DFT results

formula & space group & system & lab value & method & remark & result \\
\hline
ordered GaP$_{0.5}$As$_{0.5}$ & Pmn2$_{1}$, No. 31 & -2% biaxial strain in the (001) plane & - & GGA-PBEsol & - & lowest zone-center optical phonon frequency (negative if imaginary) 68.16 cm⁻¹ \\
Na$_{6}$Se$_{2}$O$_{8}$FCl & Fm$\bar{3}$m, No. 225 & - & - & MS2 & - & CBM effective mass 0.54 m0 \\
HfZrTiN$_{3}$ & Imm2, No. 44 & +1.6% uniaxial strain along [100] & - & r2SCAN meta-GGA & - & average volume per atom 11.2 Å³ per atom \\
ordered Sn$_{0.625}$Si$_{0.375}$ & P1, No. 1 & -2.4% biaxial strain in the (001) plane & - & revTPSS & - & average volume per atom 24.7 Å³ per atom \\
AuAgMg$_{2}$ & Fm$\bar{3}$m, No. 225 & - & - & GGA-PBE & - & D(E) averaged from about 0.2 eV below to about 0.2 eV above E$_{F}$ 0.275 states/eV per atom; Fermi velocity averaged over the Fermi surface 12.61 10⁵ m/s \\
B$_{2}$NP & R3m, No. 160 & - & - & GFN1-xTB (tight binding) & - & harmonic mean of the directional hole effective masses 0.321 m0; modulus of rigidity (Hill average) 170.8 GPa; E$_{VRH}$ 404.6 GPa; elastic constant C$_{11}$ 412.3 GPa; elastic constant C$_{12}$ 83.84 GPa \\
Mn$_{3}$FeSi$_{4}$ & R3, No. 146 & - & - & GGA-PBEsol & - & magnetic moment 0.34 μ_B/atom \\
Li$_{3}$Ni$_{3}$TeO$_{8}$ & R$\bar{3}$m, No. 166 & -2.4% biaxial strain in the (0001) plane & - & GGA-PBEsol & doubtful & E$_{strained}$ − E$_{unstrained}$ 12.19 meV atom⁻¹ \\
BaWO$_{3}$ & Pm$\bar{3}$m, No. 221 & - & - & DFT-LDA & - & average volume per atom 12.8 Å³ per atom \\
SbCoS$_{3}$ & P4mm, No. 99 & at 7.5 GPa & - & PET-MAD-S 1.6 (machine-learned potential) & - & average volume per atom 17.6 Å³ per atom \\
GeBiGaSe$_{4}$ & I$\bar{4}$m2, No. 119 & at 4 GPa & - & r2SCAN meta-GGA & - & average volume per atom 23.3 Å³ per atom \\
PtAuSn$_{8}$ & C222, No. 21 & +1.2% biaxial strain in the (010) plane & - & GGA-PBE & doubtful & D(E) averaged from about 0.2 eV below to about 0.2 eV above E$_{F}$ 0.446 states/eV per atom \\
SrLuAl$_{4}$Ge$_{4}$ & P2/m, No. 10 & - & - & PET-MAD-S 1.6 (machine-learned potential) & - & modulus of rigidity (Hill average) 37.41 GPa; E$_{VRH}$ 94.49 GPa \\
ordered Mg$_{0.5}$Zn$_{0.5}$O & P3m1, No. 156 & +1% biaxial strain in the (0001) plane & - & PET-OMAD-S (machine-learned potential) & - & average volume per atom 11.9 Å³ per atom \\
Ga2AlN2As & P3m1 & - & - & MACE-MPA-0 (machine-learned potential) & - & elastic constant C$_{44}$ 40.05 GPa; Poisson's ratio (Voigt–Reuss–Hill average) 0.303; longitudinal acoustic velocity (polycrystalline average) 5.470 km/s; transverse wave speed c$_{T}$ in a polycrystalline solid 2.909 km/s; θ$_{D}$ from elastic constants 397.2 K \\
zinc-blende titanium nitride & - & - & TiN (Fm-3m): volume 9.49 Å³/atom (diffraction) & PET-OMat-S (machine-learned potential) & - & average volume per atom 12.2 Å³ per atom \\
GeSb$_{2}$S$_{2}$Te$_{2}$ & Cm, No. 8 & at 1 GPa & - & HSE06 hybrid DFT & doubtful: the gap is so narrow that the bands may be crossed or inverted & computed minimum direct band gap 0.162 eV \\
Co & Fm-3m & - & C12 160 GPa (298 K), C44 92 GPa (298 K), Poisson's ratio 0.337 (β (fcc), 298 K); Co (P63/mmc): longitudinal speed of sound 5.73 km/s (polycrystal), transverse speed of sound 3.04 km/s (polycrystal); Co (cubic close-packed (fcc), nanocrystalline, Fm-3m): ordered moment 1.8 μB (film, 21.6 nm, for Co, 300 K, SQUID magnetometry) & PBE+rVV10L & - & elastic constant C$_{12}$ 181.6 GPa; elastic constant C$_{44}$ 152.8 GPa; maximum spin magnetic moment on a single atom 1.637 μ_B; Poisson's ratio (Voigt–Reuss–Hill average) 0.295; longitudinal acoustic velocity (polycrystalline average) 6.311 km/s; transverse wave speed c$_{T}$ in a polycrystalline solid 3.405 km/s \\
alpha-Si3N4 & P31c & -1% biaxial strain in the (11-20) plane & - & r2SCAN meta-GGA & - & harmonic mean of the directional hole effective masses 1.347 m0 \\
ordered Sn$_{0.0625}$Ge$_{0.0625}$Si$_{0.875}$ & P$\bar{4}$2m, No. 111 & - & - & PET-OMat-S (machine-learned potential) & - & bulk modulus 80 GPa \\
ordered Hf$_{0.75}$Zr$_{0.25}$O$_{2}$ & Amm2, No. 38 & +2% uniaxial strain along [001] & - & GGA-PBEsol & - & E$_{strained}$ − E$_{unstrained}$ 3.734 meV atom⁻¹; applied uniaxial stress (σ > 0 for tension) 5.748 GPa \\
bismuth telluride (Bi$_{2}$Te$_{3}$) & - & free-standing 2D crystal & - & HSE06 hybrid DFT & - & electron affinity (EA) 4.29 eV \\
AuZn & P6$_{3}$/mmc, No. 194 & - & AuZn (Pm-3m): volume 16.23 Å³/atom (diffraction) & MACE-MPA-0 (machine-learned potential) & - & average volume per atom 19.0 Å³ per atom \\
Sn$_{7}$Si$_{5}$ & P3m1, No. 156 & - & - & GGA-PBEsol & - & average volume per atom 27.9 Å³ per atom \\